Calculated properties

- La4Hf3O12 (R-3): DFT (PBE) hole effective mass (harmonic mean over directions) 1.114 m_e
- CdI3K (Pm-3m), external pressure of 4 GPa: DFT (PBEsol) density of states within about 0.2 eV of the Fermi energy 0.233 states/eV per atom
- Au6CsRbS4 (Cm): DFT (PBE) average of the 12 shortest interatomic distances from the Cs site 3.854 Å
- CuF6InNi (P42nm): r2SCAN meta-GGA total magnetic moment per atom 0.23 μB per atom
- Ni5Pd2Pt (Cmmm), using the Fe2PtNi5 cell parameters: DFT (PBEsol) density of states within about 0.2 eV of the Fermi energy 1.504 states/eV per atom, spin polarization P close to the Fermi level -66.10 %, highest spin moment of any atom 0.660 μ_B
- AlB3N4 (R3m), external pressure of 4.5 GPa: GFN1-xTB (tight binding) electron effective mass m* 1.74 m_e
- PdSn (Pnma): PET-OMat-S (machine-learned potential) enthalpy of formation -0.52 eV atom⁻¹
- FeNbO6Sn2 (Pmm2), -1.6% axial strain in the [010] direction: rev-vdW-DF2 highest spin moment of any atom 3.875 μ_B, ΔE vs. the undeformed cell 1.201 meV per atom, axial stress under uniaxial loading (tensile positive) -1.700 GPa
- rock-salt PbTe (Fm-3m), +0.75% uniaxial strain along [111]: GFN1-xTB (tight binding) V/N 30.2 Å³/atom; vs experiment: unstrained PbTe (Fm-3m): volume 33.73 Å³/atom (diffraction)
- LiLa2FeO6 (R-3): HSE06 hybrid DFT (remark: doubtful: the step to a band edge, which was taken from another method's bands, may not hold here) theoretical Eg 2.58 eV
- Hf2Ti7 (Amm2), +3% strain along [100], no Poisson relaxation: DFT-LDA mean nearest-neighbor separation 2.671 Å, distance from hafnium to the closest atom in its first coordination shell 2.603 Å, longest Hf–X distance (X = first-shell neighbor) 3.086 Å
- α-silicon nitride, +1.2% (0001) biaxial strain: DFT (PBE) V/N 10.9 Å³/atom; vs experiment: unstrained Si3N4 (P31c): volume 10.49 Å³/atom (diffraction)